Computed values

NbTeSe (R3m) was studied in vdW-DF3-opt2, where its volume equals 24.0 Å³ per atom.
the potassium nickel aluminum fluoride KNiAlF$_6$ (Imma) was studied in r2SCAN+U, where its volume equals 13.6 Å³ per atom.
spinel CdSc$_2$Se$_4$ was studied in r2SCAN, where its volume equals 25.6 Å³ per atom.
Within r2SCAN, PtAu$_3$Ga$_2$ intermetallic (Cmc2$_1$) is found to have a volume of 16.9 Å³ per atom.
the yttrium bismuth sulfide Y$_4$BiS$_2$ (Cmcm) was studied in r2SCAN, where its volume equals 25.2 Å³ per atom.
Within r2SCAN+U, the strontium nickel oxide SrNi$_4$O$_8$ (R$\bar{3}$m) is found to have a volume of 12.8 Å³ per atom.
Ta3Al2C (P4132) was studied in r2SCAN, where its volume equals 14.7 Å³ per atom.
the barium strontium magnesium phosphide BaSrMgP$_2$ (Cmc2$_1$) was studied in r2SCAN+rVV10, where its volume equals 28.2 Å³ per atom.
magnesium thioaluminate (MgAl$_2$S$_4$) (R$\bar{3}$m) was studied in r2SCAN+rVV10, where its volume equals 20.5 Å³ per atom. When MgAl2S4 (Pnma) is measured, the volume is 19.10 Å³/atom (diffraction).
Within HSE06, Zn3In2O6 (P1) is found to have a volume of 12.7 Å³ per atom.
Mn$_5$Co$_3$ intermetallic (Cmmm) was studied in r2SCAN+rVV10, where its volume equals 12.1 Å³ per atom.
lanthanum tungsten nitride (LaWN$_3$) (R3c) was studied in HSE06, where its volume equals 12.8 Å³ per atom.
Within r2SCAN, MnCr$_2$Se$_2$S$_2$ (F$\bar{4}$3m) is found to have a volume of 20.0 Å³ per atom.
monoclinic Ni2ZnB (C2/m) was studied in r2SCAN, where its volume equals 9.9 Å³ per atom.
Within r2SCAN, Pd2Se (Pnma) is found to have a volume of 16.6 Å³ per atom.
delafossite palladium cobaltate (R$\bar{3}$m) was studied in r2SCAN, where its volume equals 10.2 Å³ per atom.
Pd8CuSb2 (Immm) was studied in r2SCAN, where its volume equals 16.1 Å³ per atom.
the platinum aluminum oxide Pt$_2$AlO$_6$ (P4$_2$/mnm) was studied in r2SCAN, where its volume equals 10.2 Å³ per atom.
Within HSE06, BaAlBO4 (Cm) is found to have a volume of 13.5 Å³ per atom.
the calcium manganese sulfide Ca$_4$MnS$_5$ (I$\bar{4}$) was studied in r2SCAN+rVV10, where its volume equals 28.6 Å³ per atom.
Within PBEsol, Hf$_2$TaMn$_3$ intermetallic (P6$_3$/mmc) is found to have a volume of 15.1 Å³ per atom.
YScAl2C2O2 (R-3m) was studied in r2SCAN, where its volume equals 12.5 Å³ per atom.
Within HSE06, BaTa$_2$O$_3$(PO$_4$)$_2$ (R$\bar{3}$c) is found to have a volume of 14.1 Å³ per atom.
the lead titanium oxide Pb$_9$TiO$_{11}$ (P4) was studied in r2SCAN+rVV10, where its volume equals 18.1 Å³ per atom.
Lu2CoAl3 (P63/mmc) was studied in r2SCAN, where its volume equals 17.7 Å³ per atom.
Within MS2, Y$_2$Cu$_2$Sn intermetallic (P4/mbm) is found to have a volume of 20.8 Å³ per atom.
thulium borate (TmBO$_3$) (Ama2) was studied in r2SCAN+rVV10, where its volume equals 11.2 Å³ per atom. In the lab, TmBO3 (P63/mcm) shows a volume of 10.88 Å³/atom (diffraction).
Within r2SCAN+U, TlMn2S4 (P2/m) is found to have a volume of 23.2 Å³ per atom.
Cu2CoSiO5 (C2/m) was studied in r2SCAN+U, where its volume equals 11.8 Å³ per atom.
Within r2SCAN, the titanium technetium antimonide TiTc$_2$Sb (Fm$\bar{3}$m) is found to have a volume of 15.6 Å³ per atom.
ZrMn$_6$Sn$_6$ intermetallic (P6/mmm) was studied in r2SCAN, where its volume equals 18.8 Å³ per atom.
Within HSEsol, MgHgSe2 (Pmn21) is found to have a volume of 27.1 Å³ per atom.